At the GFN1-xTB (tight binding) level, InGaN2 (space group P-4m2) (+3.6% shear strain between [110] and [001]) shows an E_strained − E_unstrained of 3.033 meV/atom and a shear component of the stress tensor of 1.816 GPa. According to optB88-vdW, TiHf2NbSe8 (space group Cmm2) has a mean atomic volume of 25 Å³/atom. According to revPBE, PtCoGeSi (space group Pmc2_1) (-1.5% uniaxial strain along [100]) has an electronic DOS in a window of about ±0.2 eV centered on the Fermi energy of 0.285 states/eV per atom. According to GW (G0W0@LDA), LiCl (space group P6_3mc) has a theoretical lowest direct band-gap energy E_dir of 8.768 eV. Experiment gives LiCl (rock salt, Fm-3m) a band gap of 9.4 eV (mostly low-temperature values). According to PET-OMat-S (machine-learned potential), PbHgSeTe (space group R3m) has a mean atomic volume of 30 Å³/atom. According to DFT (LDA), ordered Ga0.5Al0.5N (space group P3m1) has a mean atomic volume of 11 Å³/atom. At the PW91 level, a two-dimensional crystal of Ge2MoCrTe6 shows an electron affinity (EA) of 4.8 eV. At the DFT (LDA) level, ordered HgSe0.5Te0.5 (space group P3m1) shows a ΔE_f of -0.2 eV/atom. At the RPBE level, ordered Hf0.5Zr0.5O2 (space group Cmmm) shows a ΔE_f of -3.5 eV/atom. According to EAM (force field), Fe5Co2Pd2Ni (space group Amm2) (-2% uniaxial strain along [100]) (remark: doubtful: it relaxed to a cell whose proportions differ from the given one's by over 8%) has a mean atomic volume of 12 Å³/atom. According to PBE+D3(BJ), NaAgLi2H8N4 (space group C2) has an effective mass of electrons of 0.57 m_0. According to DFT-PBEsol, TaTiSi4 (space group Amm2) has a mean atomic volume of 14 Å³/atom. At the PET-MAD-S 1.6 (machine-learned potential) level, WP (space group P6_3mc) shows a mean atomic volume of 16 Å³/atom. In the lab, WP (Pnma) shows a volume of 14.39 Å³/atom (diffraction). According to revPBE, MgY2Te4 (space group P-6m2) (+2% biaxial strain in the (0001) plane, other dimensions held) has a m_h* (harmonic average over directions) of 0.818 m_0, an E_strained − E_unstrained of 6.226 meV/atom and a mean in-plane stress σ_∥ (positive = tensile) of 1.159 GPa. At the WC level, Zn2HfGeO6 (space group R3) shows a ΔE_f of -2.2 eV/atom. According to MACE-MPA-0 (machine-learned potential), Sc4Al3N7 (space group Immm) has a B_0 of 219 GPa. According to DFT-PBEsol, SnSi11 (space group C222) (at 12 GPa) has an electronic DOS in a window of about ±0.4 eV centered on the Fermi energy of 0.348 states/eV per atom. At the DFT-PBEsol level, Li8VO6 (space group R-3) (remark: doubtful: the average over energy may be far from the value at the Fermi level itself, and can even change the other way) shows an electronic DOS in a window of about ±0.4 eV centered on the Fermi energy of 0.241 states/eV per atom. According to GFN1-xTB (tight binding), CSi2 (space group C2/m) (-2.4% biaxial strain in the (100) plane, other dimensions held) has a theoretical E_gap of 0.0 eV. According to DFT-r2SCAN, Ag4In (space group P-6m2) (+3.6% biaxial strain in the (0001) plane) has an electronic DOS in a window of about ±0.2 eV centered on the Fermi energy of 0.250 states/eV per atom. According to DFT (LDA), GaAlBP3 (space group P3m1) has a theoretical lowest direct band-gap energy E_dir of 1.077 eV. At the PET-OMAD-S (machine-learned potential) level, Y3Sc4N7 (space group C2/m) (C2/m order with 48% unlike pairs) (remark: without LO-TO splitting) shows a top zone-centre optical mode of 630 cm⁻¹. At the DFT-PBEsol level, Ga2BSb3 (space group P3m1) shows a C33 of 141.8 GPa, a C44 of 34.09 GPa, a ν_VRH of 0.253, a Vickers hardness (empirical model) of 5.654 GPa, a longitudinal sound speed in the polycrystalline material of 4.438 km s⁻¹ and a v_t (polycrystal) of 2.553 km s⁻¹. At the DFT-PBE level, TlSr2AsCl2 (space group P-6m2) (on the lattice of KSr2AsCl2) shows an electronic DOS in a window of about ±0.2 eV centered on the Fermi energy of 0.510 states/eV per atom.